- klockmannite CuSe (P63/mmc): MACE-MPA-0 (a learned potential that was trained on PBE), at its own relaxed structure and not DFT's volume 20.6 Å³/atom [experimental value: volume = 19.31 Å³/atom (diffraction)]
- ScSI (Pmmn), geometry: r2SCAN-rVV10: mBJ calculated VBM–CBM gap 2.16 eV